Relaxed structures from a DFT study of K on Al's site in Y3Al5O12 (Ia-3d)

They can include metastable forms and reference structures, such as a clean host or a free molecule. Learned potentials proposed many of the starting structures, and made any amorphous part.

A periodic cell (Al19KO48Y12, charge +2, atomic moments summing to 1.8 μB), relaxed in r2SCAN with forces of up to 0.18 eV/Å left:
80
Lattice="6.0052 6.0052 -6.0052 6.0052 6.0052 6.0052 6.0052 -6.0052 -6.0052" pbc="T T T"
Al 11.994 0.025 -11.982
O 11.618 0.62 -10.188
Al 10.442 0.022 -9.003
Al 9.001 3.015 -8.99
O 13.294 2.385 -8.662
O 9.337 1.227 -8.364
Al 12.017 2.981 -7.521
O 8.411 3.407 -7.19
O 7.821 -0.435 -6.515
O 6.596 -4.189 -6.385
O 11.424 1.76 -6.392
O 12.601 4.217 -6.409
Al 6.021 0.034 -5.99
Al 11.99 -0.017 -5.984
Y 8.998 1.468 -6.008
Al 9.024 4.528 -5.961
Al 9.051 -1.537 -5.932
Y 15.004 4.546 -5.93
O 6.668 1.81 -5.511
O 13.762 6.397 -5.445
O 10.239 -0.384 -5.34
O 7.868 5.724 -5.268
O 14.39 2.639 -4.797
O 9.534 3.286 -4.791
O 8.512 -2.759 -4.72
Y 5.979 -3 -4.52
Y 12.073 2.88 -4.514
Al 5.986 3.025 -4.463
O 11.853 5.43 -4.366
O 6.376 -0.626 -4.208
O 12.389 0.598 -4.211
O 10.631 4.931 -4.049
O 8.651 1.227 -3.614
O 15.349 4.812 -3.619
O 4.754 2.429 -3.359
O 13.225 8.459 -3.375
O 7.186 3.621 -3.306
K 10.087 6.976 -3.175
Y 4.49 0.011 -3.062
Al 7.467 0.099 -3.034
Al 8.974 2.932 -2.977
Al 15.001 3.049 -3.028
Al 8.892 -2.662 -2.893
Y 10.528 0.065 -2.941
Y 7.347 5.918 -2.932
Y 13.478 6.032 -2.862
O 4.805 -2.42 -2.644
O 10.785 2.377 -2.639
O 13.198 3.622 -2.643
O 2.612 1.241 -2.447
O 8.587 -1.048 -2.318
O 9.217 4.683 -2.322
O 6.327 0.693 -1.838
O 5.567 5.393 -1.784
O 11.858 6.772 -1.652
Y 5.96 3.014 -1.467
Al 11.97 3.046 -1.511
Y 12.087 9.02 -1.437
O 9.531 8.669 -1.251
O 8.37 2.615 -1.198
O 3.586 3.401 -1.226
O 4.211 -0.349 -0.642
O 10.231 0.386 -0.567
O 7.778 6.366 -0.63
O 11.37 4.242 -0.365
Y 2.911 1.507 -0.252
Al 6.035 0.045 -0.156
Al 8.999 1.512 0.022
Y 9.011 4.502 0.046
Al 8.984 7.517 -0.013
O 5.307 1.784 0.444
O 6.586 4.226 0.376
O 11.426 10.254 0.405
O 10.209 6.406 0.604
O 9.618 2.633 1.235
Al 5.987 3.041 1.529
O 8.65 4.797 2.401
O 4.737 3.581 2.694
Al 7.507 5.989 3.003
O 6.409 5.443 4.262

A periodic cell (Al19KO48Y12, charge +4), relaxed in r2SCAN with forces of up to 0.39 eV/Å left:
80
Lattice="6.0052 6.0052 -6.0052 6.0052 6.0052 6.0052 6.0052 -6.0052 -6.0052" pbc="T T T"
Al 12.015 0.011 -11.975
O 11.691 0.608 -10.176
Al 10.526 -0.011 -9.007
Al 9.018 2.971 -8.954
Al 14.992 3.206 -8.78
O 13.287 2.456 -8.526
O 9.388 1.174 -8.357
Al 11.997 3.034 -7.449
O 8.436 3.385 -7.17
O 7.779 -0.356 -6.647
O 6.597 -4.234 -6.406
O 11.433 1.746 -6.389
O 12.511 4.261 -6.239
Al 9.06 -1.446 -6.139
Y 9.038 1.511 -5.994
Al 9.074 4.505 -5.964
Al 6.004 -0.111 -5.927
Y 15.054 4.5 -5.93
O 6.545 1.741 -5.742
O 10.244 -0.388 -5.437
O 13.742 6.316 -5.376
O 7.896 5.676 -5.302
O 8.164 -2.39 -4.858
O 14.431 2.615 -4.856
O 9.734 3.428 -4.73
Y 12.081 2.79 -4.484
Al 6.06 2.968 -4.514
Y 5.932 -3.095 -4.446
O 6.404 -0.633 -4.21
O 12.38 0.541 -4.242
K 10.273 6.603 -3.894
O 8.676 1.203 -3.681
O 15.394 4.801 -3.63
O 4.822 2.411 -3.396
O 7.311 3.606 -3.376
O 13.17 8.317 -3.288
Y 4.519 -0.025 -3.103
Al 7.541 0.02 -3.07
Y 10.537 0.021 -2.962
Al 9.046 2.903 -3.009
Y 13.61 6.014 -2.967
Y 7.449 5.979 -2.944
O 13.229 3.627 -2.67
O 4.788 -2.404 -2.601
O 2.636 1.205 -2.587
O 10.817 2.32 -2.621
O 10.994 4.892 -2.481
O 8.636 -1.127 -2.293
O 9.536 4.778 -2.29
O 6.399 0.667 -1.914
O 11.499 6.113 -1.857
O 5.659 5.352 -1.815
Y 6.038 3.004 -1.517
Al 11.977 3.056 -1.493
Y 12.096 9.173 -1.469
O 3.611 3.358 -1.267
O 9.704 8.564 -1.25
O 8.433 2.605 -1.214
O 4.256 -0.318 -0.585
O 7.821 6.312 -0.65
O 10.232 0.342 -0.547
Y 2.803 1.439 -0.438
Al 6.108 0.068 -0.282
O 11.383 4.119 -0.207
Al 8.991 1.461 0.021
Al 6.013 5.965 -0.015
Al 9.038 7.451 -0.033
Y 8.996 4.441 0.105
O 5.519 1.732 0.373
O 6.622 4.199 0.374
O 11.469 10.248 0.417
O 10.223 6.32 0.616
O 9.559 2.543 1.288
Al 6.029 3.008 1.515
O 2.874 2.376 1.576
O 8.631 4.713 2.413
O 4.807 3.634 2.678
Al 7.515 5.946 2.946
Al 9.045 9.013 2.908
O 6.44 5.43 4.251

A periodic cell (Al19KO48Y12, charge -1, atomic moments summing to 0.9 μB), relaxed in r2SCAN with forces of up to 0.17 eV/Å left:
80
Lattice="6.0052 6.0052 -6.0052 6.0052 6.0052 6.0052 6.0052 -6.0052 -6.0052" pbc="T T T"
O 11.623 0.579 -10.245
Al 10.511 -0.005 -9.012
O 13.148 2.463 -8.63
O 9.387 1.217 -8.432
Al 11.945 3.005 -7.511
O 8.415 3.356 -7.228
O 7.875 -0.394 -6.531
O 12.659 4.201 -6.473
O 6.594 -4.224 -6.383
O 11.367 1.803 -6.363
Al 9.093 -1.504 -6.004
Al 12.018 0.013 -6.002
Y 9.01 1.489 -6
Al 9.004 4.486 -5.996
Y 15 4.487 -6.04
Al 12.056 5.96 -5.998
Al 6.097 -0.011 -5.909
O 6.693 1.8 -5.511
O 7.742 5.568 -5.458
O 10.272 -0.369 -5.371
O 13.87 6.355 -5.427
O 8.329 -2.512 -4.807
O 14.432 2.639 -4.808
O 9.584 3.372 -4.766
Y 6.005 -3.022 -4.505
Al 5.948 3 -4.49
Y 12.007 3.051 -4.506
O 11.936 5.214 -4.328
O 6.365 -0.615 -4.166
O 12.384 0.604 -4.219
O 8.869 7.431 -3.91
O 8.648 1.207 -3.595
O 15.417 4.758 -3.601
O 4.762 2.356 -3.364
O 7.143 3.574 -3.366
O 13.248 8.433 -3.419
Al 8.907 -2.932 -3.028
Y 4.492 -0.029 -2.998
Al 7.507 0.015 -2.979
Y 10.517 0.029 -3.01
Al 3.012 2.985 -3.011
Al 8.959 2.997 -2.974
Y 7.485 5.934 -3.001
Y 13.543 5.944 -3.046
K 10.513 6.411 -2.91
O 4.745 -2.389 -2.647
O 10.789 2.41 -2.62
O 13.271 3.563 -2.601
O 8.656 -1.188 -2.388
O 2.63 1.198 -2.425
O 9.097 4.664 -2.249
O 6.354 0.597 -1.779
O 5.614 5.413 -1.774
Y 6.017 2.957 -1.493
Al 12.014 3.017 -1.505
O 12.144 6.827 -1.539
Y 12.082 9.064 -1.495
O 9.592 8.57 -1.292
O 8.347 2.523 -1.201
O 3.649 3.346 -1.203
O 4.213 -0.387 -0.592
O 10.252 0.348 -0.629
O 7.767 6.397 -0.579
O 11.451 4.258 -0.387
Y 2.945 1.487 -0.074
Y 9.002 4.487 -0.069
Al 9.052 1.48 -0.003
Al 9.008 7.498 -0.012
Al 12.002 11.995 -0.009
O 11.361 10.19 0.349
O 5.397 1.733 0.415
O 6.593 4.204 0.35
O 10.255 6.381 0.556
O 9.652 2.637 1.183
Al 6.003 2.994 1.49
O 8.634 4.788 2.384
O 4.766 3.547 2.627
Al 9.002 2.995 2.97
Al 7.506 5.996 2.977
O 6.376 5.402 4.194

A periodic cell (Al19KO48Y12, charge +1, atomic moments summing to 0.9 μB), relaxed in r2SCAN with forces of up to 0.18 eV/Å left:
80
Lattice="6.0052 6.0052 -6.0052 6.0052 6.0052 6.0052 6.0052 -6.0052 -6.0052" pbc="T T T"
Al 12.014 0.025 -11.982
O 11.7 0.624 -10.217
Al 10.587 -0.012 -9.025
O 13.207 2.496 -8.56
O 9.431 1.196 -8.407
Al 11.966 3.048 -7.467
O 8.407 3.358 -7.25
O 7.789 -0.333 -6.636
O 6.614 -4.21 -6.395
O 11.405 1.75 -6.407
O 12.481 4.255 -6.22
Al 9.003 4.495 -6.063
Al 9.005 -1.478 -6.03
Y 9.024 1.514 -6.007
Y 15.03 4.468 -6
Al 6.01 -0.064 -5.892
O 6.53 1.757 -5.75
O 7.796 5.602 -5.453
O 10.23 -0.364 -5.438
O 13.709 6.312 -5.352
O 8.351 -2.525 -4.801
O 14.407 2.604 -4.803
O 9.648 3.387 -4.82
Al 5.962 2.95 -4.552
Y 6.019 -3.041 -4.477
Y 12.105 2.697 -4.506
O 6.367 -0.621 -4.205
O 12.372 0.521 -4.24
K 10.744 5.44 -3.906
O 8.661 1.186 -3.678
O 9.187 7.334 -3.747
O 15.402 4.806 -3.613
O 4.746 2.385 -3.403
O 7.189 3.482 -3.437
O 13.293 8.437 -3.402
Y 4.454 0.023 -3.07
Al 7.536 -0.019 -3.066
Al 3.029 -2.976 -3.029
Al 8.99 -3.006 -3.02
Y 10.494 -0.028 -2.999
Al 8.948 2.951 -2.983
Al 15.011 3.005 -3.011
Y 7.632 6.021 -2.974
Y 13.656 6.055 -2.954
O 10.81 2.369 -2.654
O 13.156 3.705 -2.717
O 4.772 -2.363 -2.618
O 11.541 7.175 -2.459
O 8.632 -1.2 -2.36
O 2.584 1.24 -2.429
O 9.167 4.629 -2.279
O 6.379 0.629 -1.92
O 5.67 5.355 -1.809
O 11.552 6.034 -1.731
Y 6.009 3.033 -1.552
Al 11.998 3.023 -1.507
Y 12.052 9.194 -1.51
O 8.332 2.477 -1.207
O 3.577 3.38 -1.236
O 9.631 8.646 -1.214
O 4.248 -0.351 -0.576
O 10.199 0.345 -0.553
O 7.787 6.376 -0.58
Al 6.077 0.083 -0.288
O 11.417 4.168 -0.304
Y 9.011 4.461 -0.077
Y 2.949 1.532 0.035
Al 8.974 1.457 0.05
Al 6.009 5.938 -0.048
Al 9.033 7.483 -0.031
O 6.599 4.175 0.341
O 5.448 1.709 0.369
O 11.393 10.24 0.386
O 10.225 6.349 0.607
O 9.61 2.604 1.222
Al 6.012 2.969 1.49
O 8.629 4.794 2.407
O 4.804 3.64 2.605
Al 7.502 5.991 3.006
O 6.356 5.441 4.224

A periodic cell (Al19KO48Y12, charge +3, atomic moments summing to 0.9 μB), relaxed in r2SCAN with forces of up to 0.22 eV/Å left:
80
Lattice="6.0052 6.0052 -6.0052 6.0052 6.0052 6.0052 6.0052 -6.0052 -6.0052" pbc="T T T"
O 11.623 0.634 -10.183
Al 10.454 0.008 -9.004
Al 8.991 2.99 -8.986
O 13.293 2.401 -8.663
O 9.304 1.19 -8.379
Al 12.028 2.992 -7.515
O 8.401 3.406 -7.206
O 7.798 -0.502 -6.493
O 6.588 -4.173 -6.376
O 11.477 1.717 -6.437
O 12.589 4.226 -6.369
Y 9.03 1.424 -6.066
Al 9.063 -1.571 -5.932
Al 6.041 -0.082 -5.864
Al 9.054 4.48 -5.932
Y 14.986 4.548 -5.928
O 6.694 1.767 -5.516
O 10.254 -0.402 -5.372
O 13.705 6.407 -5.383
O 7.809 5.668 -5.333
O 9.632 3.159 -4.882
O 14.396 2.625 -4.792
O 8.539 -2.778 -4.703
Y 5.96 -3.031 -4.507
Y 12.042 2.878 -4.533
Al 5.972 3.041 -4.463
O 12.4 0.579 -4.249
O 10.04 5.329 -4.163
O 11.501 5.275 -4.216
O 6.368 -0.667 -4.137
O 8.609 1.201 -3.635
O 15.332 4.814 -3.611
O 4.768 2.423 -3.36
O 7.231 3.61 -3.356
O 13.18 8.438 -3.363
Al 9.014 2.906 -3.096
Y 4.478 -0.01 -2.991
Al 7.454 0.09 -2.977
Y 10.509 0.075 -2.973
Al 14.997 3.033 -3.02
Y 7.382 5.929 -2.987
Al 8.875 -2.645 -2.884
O 9.537 4.825 -2.896
Y 13.476 5.982 -2.904
K 10.335 7.174 -2.942
O 10.798 2.374 -2.659
O 13.194 3.638 -2.658
O 4.789 -2.446 -2.632
O 2.618 1.24 -2.432
O 8.587 -1.04 -2.284
O 6.331 0.7 -1.777
O 5.606 5.364 -1.815
Y 5.976 3.003 -1.481
Al 11.972 3.044 -1.519
Y 12.15 9.24 -1.46
O 12.011 6.946 -1.387
O 8.48 2.744 -1.245
O 3.598 3.369 -1.224
O 9.527 8.709 -1.225
O 4.204 -0.368 -0.652
O 7.87 6.312 -0.706
O 10.199 0.398 -0.555
O 11.338 4.25 -0.383
Y 2.912 1.472 -0.211
Al 5.981 0.027 -0.071
Al 11.978 0.058 0.028
Al 8.96 1.53 -0.003
Al 6.004 5.972 -0.011
Al 9.007 7.516 -0.005
Y 8.992 4.508 0.151
O 6.605 4.212 0.363
O 11.418 10.264 0.411
O 5.284 1.774 0.481
O 10.228 6.394 0.639
O 9.581 2.612 1.249
Al 5.97 3.058 1.522
O 8.627 4.787 2.419
O 4.754 3.665 2.707
Al 7.503 6.022 2.993
O 6.383 5.498 4.247

A periodic cell (Al39KO96Y24, charge -2), relaxed in r2SCAN:
160
Lattice="0 0 -12.0104 0 12.0104 0 12.0104 0 0" pbc="T T T"
Y 9.023 4.509 -12.002
Al 8.998 7.518 -12.004
Al 3.122 10.501 -11.97
Y 3.031 1.508 -11.937
O 11.112 9.842 -11.652
O 5.402 1.799 -11.629
O 6.589 4.227 -11.633
O 0.672 7.732 -11.642
O 4.218 5.649 -11.426
O 10.231 6.415 -11.387
O 7.732 0.368 -11.339
O 2.168 11.651 -11.113
O 9.565 2.604 -10.821
O 8.39 8.64 -10.78
O 3.677 9.304 -10.792
O 2.509 3.429 -10.719
Y 0.074 3.031 -10.502
Al 6.001 3.018 -10.498
Al 11.97 8.889 -10.502
Y 6.015 8.995 -10.51
O 0.381 5.402 -10.211
O 6.375 6.612 -10.219
O 5.595 11.387 -10.231
O 11.652 0.898 -9.843
O 8.635 4.787 -9.619
O 2.638 7.214 -9.602
O 9.406 10.821 -9.566
O 3.43 1.292 -9.502
O 7.214 2.407 -9.373
O 1.189 9.565 -9.406
O 4.83 3.659 -9.344
O 10.792 8.334 -9.304
Y 1.508 0.074 -8.979
Al 3.048 3.048 -8.963
Al 9.01 2.989 -9.016
Al 1.513 6.001 -8.992
Y 4.509 6.023 -9.004
Al 7.506 6 -9.009
Y 10.509 5.995 -8.995
Al 2.994 9.01 -9.021
Al 9.021 9.016 -9.01
Al 4.492 12.003 -8.998
Y 7.501 12.001 -9.024
Al 10.501 0.04 -8.889
O 1.292 2.509 -8.581
O 10.78 3.62 -8.64
O 4.796 8.397 -8.625
O 7.224 9.619 -8.635
O 2.667 4.83 -8.351
O 8.626 7.214 -8.396
O 3.369 10.78 -8.39
O 9.304 1.218 -8.334
O 5.649 0.584 -7.792
O 6.38 5.406 -7.786
O 0.377 6.59 -7.783
O 11.642 11.338 -7.733
Y 6.023 3.007 -7.502
Al 12.004 3.012 -7.519
Y 0.008 9.023 -7.501
Al 6.011 9.009 -7.506
O 3.66 2.666 -7.181
O 8.397 3.385 -7.214
O 2.391 8.635 -7.223
O 9.603 9.373 -7.214
O 1.8 0.381 -6.608
O 10.219 5.636 -6.611
O 4.224 6.38 -6.604
O 7.783 11.633 -6.59
O 11.387 1.78 -6.415
O 0.585 4.218 -6.362
O 6.604 7.786 -6.38
O 5.399 10.219 -6.375
Al 0 0 -6.006
Al 6.005 0 -6.005
Al 3.018 1.513 -6.01
Y 8.996 1.501 -5.995
Y 3.007 4.509 -5.988
Al 9.009 4.504 -6
Al 0 6.005 -6.005
Al 6.005 6.005 -6.005
Al 3.001 7.506 -6.01
Y 9.003 7.501 -6.023
Y 3.015 10.509 -6.015
Al 8.992 10.497 -6.001
O 6.612 1.791 -5.636
O 5.406 4.224 -5.63
O 11.425 7.792 -5.649
O 0.623 10.23 -5.595
O 4.228 0.377 -5.421
O 7.786 5.63 -5.407
O 1.791 6.375 -5.399
O 10.211 11.629 -5.402
O 2.408 2.637 -4.796
O 9.619 3.375 -4.787
O 3.614 8.625 -4.796
O 8.351 9.344 -4.83
Al 6 3.001 -4.504
Y 12.002 2.987 -4.509
Al 0.007 8.998 -4.492
Y 5.987 9.004 -4.509
O 0.368 0.671 -4.278
O 11.633 5.421 -4.227
O 5.63 6.604 -4.224
O 6.361 11.426 -4.218
O 9.343 7.18 -3.659
O 2.706 10.792 -3.676
O 8.641 1.23 -3.621
O 3.385 4.796 -3.614
O 4.787 2.392 -3.375
O 7.214 3.613 -3.385
O 1.231 8.39 -3.37
O 10.718 9.502 -3.429
Al 1.509 11.97 -3.121
Y 4.509 0.009 -2.987
Al 7.518 0.007 -3.013
Al 2.989 2.994 -3.001
Al 9.016 3.001 -2.99
Y 1.501 6.015 -3.015
Al 4.504 6.01 -3.002
Y 7.501 5.987 -3.007
Al 10.498 6.009 -3.018
Al 3.001 9.021 -2.995
Al 8.962 8.962 -3.048
Y 10.502 11.937 -3.031
O 1.218 3.676 -2.707
O 7.18 8.351 -2.667
O 10.821 2.445 -2.604
O 4.796 9.603 -2.638
O 8.581 10.719 -2.509
O 2.604 1.189 -2.445
O 9.373 4.796 -2.408
O 3.375 7.223 -2.392
O 0.359 11.112 -2.168
O 6.415 0.623 -1.78
O 5.636 5.399 -1.792
O 11.629 6.608 -1.8
Y 5.995 3.015 -1.501
Al 0.04 3.121 -1.51
Al 6.009 8.992 -1.513
Y 11.937 8.979 -1.508
O 9.501 8.581 -1.292
O 8.334 2.706 -1.218
O 3.621 3.37 -1.231
O 2.445 9.406 -1.19
O 9.843 0.359 -0.897
O 4.279 11.642 -0.672
O 1.78 5.595 -0.623
O 7.792 6.362 -0.585
O 0.897 2.168 -0.359
O 11.338 4.278 -0.369
O 5.421 7.783 -0.378
O 6.608 10.211 -0.382
Y 8.979 10.503 -0.074
K 0.001 -0.001 0
Al 6.005 0 0
Al 8.889 1.509 -0.04
Al 3.012 4.492 -0.007
Al 0 6.005 0
Al 6.005 6.005 0
Y 2.987 7.501 -0.008

A periodic cell (Al39KO96Y24), relaxed in r2SCAN:
160
Lattice="0 0 -12.0104 0 12.0104 0 12.0104 0 0" pbc="T T T"
Al 5.995 6.007 -12.001
Al 8.984 7.517 -11.999
Al 3.146 10.49 -11.967
Y 3.067 1.528 -11.902
Y 9.03 10.466 -11.904
Al 8.86 1.636 -11.714
O 0.66 7.741 -11.65
O 11.188 9.927 -11.657
O 5.414 1.804 -11.597
O 6.617 4.223 -11.631
O 7.738 0.351 -11.374
O 10.233 0.499 -11.432
O 4.22 5.643 -11.416
O 10.22 6.419 -11.387
O 2.182 11.638 -11.1
O 8.391 8.632 -10.761
O 3.679 9.293 -10.782
O 9.549 2.847 -10.694
O 2.504 3.449 -10.699
Al 5.998 3.041 -10.474
Y 0.044 3.16 -10.535
Al 11.982 8.907 -10.509
Y 5.993 8.982 -10.486
O 11.201 0.772 -10.33
O 0.356 5.419 -10.217
O 6.352 6.62 -10.197
O 5.604 11.4 -10.211
O 2.628 7.197 -9.595
O 3.422 1.286 -9.502
O 8.602 4.856 -9.538
O 9.318 10.758 -9.514
O 7.215 2.415 -9.359
O 1.203 9.562 -9.398
O 4.819 3.66 -9.324
O 10.785 8.357 -9.318
Al 4.5 0.006 -8.984
Al 3.022 3.031 -8.964
Al 1.493 5.997 -8.987
Y 4.484 5.997 -8.984
Al 7.47 6.046 -8.956
Y 10.478 6.02 -8.974
Al 3 8.975 -9.009
Al 8.987 8.986 -8.955
Y 1.575 11.971 -9.024
Y 7.443 11.994 -8.966
Al 8.987 3.089 -8.943
Al 10.383 11.999 -8.916
O 1.161 2.354 -8.691
O 10.782 3.663 -8.6
O 4.776 8.383 -8.594
O 7.191 9.6 -8.605
O 9.293 1.234 -8.358
O 3.375 10.779 -8.401
O 2.607 4.788 -8.349
O 8.608 7.243 -8.345
O 11.673 11.453 -7.888
O 5.628 0.599 -7.762
O 6.355 5.413 -7.75
O 0.362 6.596 -7.779
Y 6.003 3.021 -7.476
Al 12.001 3.008 -7.524
Y 0.012 8.975 -7.505
Al 5.989 8.99 -7.471
O 3.614 2.662 -7.193
O 8.384 3.397 -7.174
O 2.387 8.624 -7.213
O 9.614 9.365 -7.19
O 1.827 0.367 -6.656
O 10.211 5.64 -6.58
O 4.213 6.36 -6.585
O 7.768 11.636 -6.597
O 11.37 1.786 -6.433
O 0.605 4.198 -6.368
O 6.605 7.786 -6.337
O 5.397 10.22 -6.345
Al 0.037 0.038 -6.107
Al 6.004 0 -5.967
Al 3.023 1.501 -6.006
Y 8.972 1.521 -6.006
Y 3.005 4.5 -5.968
Al 9.016 4.506 -5.953
Al 5.995 6.001 -5.974
Al 12.007 5.994 -5.997
Al 2.995 7.491 -5.995
Y 9.007 7.5 -5.961
Y 3.037 10.492 -6.014
Al 8.962 10.488 -6.015
O 0.582 10.245 -5.657
O 6.615 1.785 -5.615
O 5.412 4.208 -5.593
O 11.426 7.779 -5.645
O 10.225 11.627 -5.515
O 4.235 0.379 -5.4
O 7.783 5.619 -5.364
O 1.781 6.359 -5.393
O 2.414 2.622 -4.788
O 9.634 3.354 -4.755
O 3.619 8.609 -4.79
O 8.354 9.399 -4.769
Al 6.009 2.984 -4.467
Y 12.005 2.985 -4.514
Al 0.011 9.003 -4.514
Y 5.982 9 -4.474
O 0.402 0.686 -4.379
O 11.623 5.397 -4.222
O 5.632 6.603 -4.191
O 6.401 11.414 -4.17
O 2.734 10.778 -3.719
O 8.68 1.188 -3.633
O 3.377 4.789 -3.597
O 9.326 7.165 -3.613
O 10.676 9.472 -3.48
O 1.224 8.39 -3.386
O 4.78 2.38 -3.349
O 7.237 3.548 -3.32
Y 10.547 11.833 -3.324
Al 1.531 11.96 -3.23
Y 4.517 0.005 -2.975
Al 2.983 2.982 -2.992
Y 1.497 6.007 -3.02
Al 4.494 6.004 -2.981
Y 7.491 5.965 -2.998
Al 10.489 5.981 -3.009
Al 2.997 9.013 -2.995
Al 8.965 8.96 -2.992
Al 7.543 0.017 -2.949
Al 9.051 2.937 -2.948
O 1.209 3.662 -2.706
O 10.848 2.306 -2.55
O 7.204 8.414 -2.631
O 4.786 9.601 -2.612
O 2.563 1.161 -2.437
O 9.375 4.75 -2.388
O 3.361 7.221 -2.377
O 0.333 11.019 -2.413
O 8.733 10.873 -2.293
O 6.403 0.638 -1.763
O 5.631 5.384 -1.778
O 11.619 6.614 -1.806
Y 5.985 2.995 -1.475
Al 0.048 3.106 -1.504
Y 11.925 8.944 -1.53
Al 6.005 9.005 -1.482
O 3.616 3.354 -1.214
O 9.53 8.606 -1.247
O 2.422 9.43 -1.188
O 8.468 2.563 -1.139
O 4.284 11.65 -0.655
O 1.774 5.597 -0.619
O 7.778 6.381 -0.595
O 11.331 4.297 -0.404
O 5.413 7.78 -0.368
K 0.277 11.973 -0.355
O 0.901 2.212 -0.298
O 6.613 10.211 -0.345
Al 3.009 4.498 -0.002
Y 9.017 4.56 -0.01
Al 12.003 6.024 -0.016
Y 2.989 7.494 -0.015
Al 6.009 12.002 0.001

A periodic cell (Al19KO48Y12, charge +2), relaxed in HSE06 with forces of up to 0.15 eV/Å left:
80
Lattice="6.0052 6.0052 -6.0052 6.0052 6.0052 6.0052 6.0052 -6.0052 -6.0052" pbc="T T T"
O 11.16 0.746 -10.422
Al 10.366 0.015 -8.953
O 13.116 2.461 -8.781
Al 14.854 2.936 -8.773
O 9.245 1.241 -8.38
Al 11.975 3.053 -7.527
O 8.361 3.445 -7.15
O 7.759 -0.454 -6.607
O 11.388 1.816 -6.465
O 12.646 4.191 -6.367
Al 9.068 -1.495 -6.166
Al 12.039 0.088 -6.164
O 7.139 -3.542 -6.103
Al 5.992 -0.032 -5.978
Y 8.948 1.508 -6.042
Al 12.037 5.964 -6.021
Al 9.168 4.462 -5.918
Y 15.102 4.473 -5.848
O 10.239 -0.307 -5.595
O 6.658 1.705 -5.621
O 13.758 6.326 -5.371
O 8.183 5.625 -5.113
O 14.429 2.624 -4.77
O 9.716 3.241 -4.747
O 9.182 -2.514 -4.595
Y 5.751 -2.898 -4.504
Al 5.989 2.895 -4.483
Y 12.028 2.981 -4.514
O 12.381 0.694 -4.396
O 6.399 -0.692 -4.185
O 11.577 5.406 -4.222
O 8.629 1.172 -3.613
O 15.335 4.76 -3.535
Y 10.488 -0.009 -3.357
O 7.224 3.521 -3.356
O 9.37 7.272 -3.445
O 13.122 8.426 -3.37
O 4.768 2.31 -3.332
Y 7.561 5.887 -3.063
Y 4.459 0.013 -2.968
Al 7.514 -0.038 -2.954
Al 9.041 2.915 -2.959
Al 10.483 5.986 -2.972
Y 13.434 5.978 -3.01
O 13.214 3.66 -2.692
O 4.706 -2.354 -2.577
O 10.918 2.228 -2.464
O 2.458 1.135 -2.384
O 9.368 4.724 -2.413
O 8.723 -1.185 -2.303
O 5.664 5.485 -1.938
O 6.385 0.6 -1.783
O 11.627 6.586 -1.766
Y 6.01 2.937 -1.538
Al 12.14 3.106 -1.435
Y 11.971 8.897 -1.425
O 8.444 2.553 -1.169
O 3.659 3.298 -1.24
O 9.602 8.655 -1.184
O 7.828 6.416 -0.696
O 4.284 -0.38 -0.641
O 11.279 4.25 -0.386
Y 8.998 4.554 -0.058
Al 9.018 7.505 0.024
Y 3.169 1.454 0.125
Al 8.852 1.594 0.234
O 6.605 4.264 0.264
O 5.458 1.789 0.366
O 11.296 9.983 0.371
O 10.289 0.513 0.459
O 10.23 6.389 0.623
O 9.482 2.79 1.299
Al 6.056 3.066 1.417
O 4.431 3.671 2.143
O 8.674 4.822 2.315
Al 7.441 5.928 2.777
Al 8.971 8.946 3.03
Al 8.916 3.092 3.065
O 6.167 4.888 3.479
K 6.368 6.114 5.5

A periodic cell (Al19KO48Y12), relaxed in HSE06 with forces of up to 0.16 eV/Å left:
80
Lattice="6.0052 6.0052 -6.0052 6.0052 6.0052 6.0052 6.0052 -6.0052 -6.0052" pbc="T T T"
O 11.171 0.757 -10.353
Al 14.985 2.99 -8.976
Al 10.376 -0.014 -8.924
O 13.161 2.37 -8.72
O 9.283 1.231 -8.369
Al 12.005 3.008 -7.538
O 8.426 3.45 -7.179
O 7.755 -0.407 -6.645
O 11.385 1.78 -6.465
O 12.618 4.186 -6.374
O 6.916 -3.781 -6.291
Al 12.035 0.042 -6.131
Al 8.961 -1.527 -6.047
Y 8.961 1.509 -6.049
Al 9.18 4.485 -5.944
Y 15.053 4.457 -5.886
O 6.672 1.737 -5.661
O 10.223 -0.373 -5.559
O 13.751 6.335 -5.388
O 16.247 6.488 -5.435
O 8.194 5.61 -5.094
O 14.417 2.62 -4.784
O 9.717 3.264 -4.777
O 8.453 -2.502 -4.685
Y 6.037 -2.836 -4.528
Al 5.986 2.881 -4.497
Y 12.008 2.965 -4.527
O 12.386 0.691 -4.393
O 6.384 -0.577 -4.187
O 11.593 5.4 -4.238
O 8.681 1.163 -3.649
O 15.328 4.747 -3.519
O 9.366 7.241 -3.525
Y 10.523 -0.195 -3.361
O 7.229 3.498 -3.362
O 13.239 8.416 -3.402
O 4.779 2.336 -3.31
Al 2.985 -2.904 -2.967
Y 4.492 0.026 -2.969
Al 7.544 0.007 -2.958
Al 9.058 2.902 -2.975
Y 7.575 5.922 -3.035
Al 10.486 5.992 -3.015
Y 13.448 5.988 -3.007
O 13.182 3.655 -2.707
O 4.783 -2.348 -2.613
O 10.845 2.284 -2.543
O 2.534 1.187 -2.413
O 9.379 4.738 -2.414
O 8.73 -1.127 -2.268
O 5.672 5.438 -1.911
O 6.404 0.625 -1.78
O 11.621 6.617 -1.814
Y 6.005 2.966 -1.504
Al 12.046 3.086 -1.497
Y 11.925 8.961 -1.534
O 8.456 2.558 -1.152
O 3.612 3.332 -1.2
O 9.531 8.651 -1.237
O 4.276 -0.341 -0.658
O 7.821 6.373 -0.672
O 11.333 4.295 -0.401
Al 6.014 -0.018 -0.019
Y 9.048 4.55 -0.031
Al 12 6.029 -0.011
Al 9.003 7.518 -0.02
Y 3.076 1.524 0.136
Al 8.864 1.616 0.276
O 6.59 4.243 0.324
O 5.439 1.793 0.365
O 11.215 9.915 0.361
O 10.238 6.432 0.588
O 9.569 2.819 1.282
Al 6.017 3.03 1.49
O 8.713 4.863 2.31
O 4.708 3.493 2.556
Al 7.498 6.003 2.791
Al 8.967 8.964 3.042
O 6.309 5.051 3.599
K 6.285 5.975 5.659
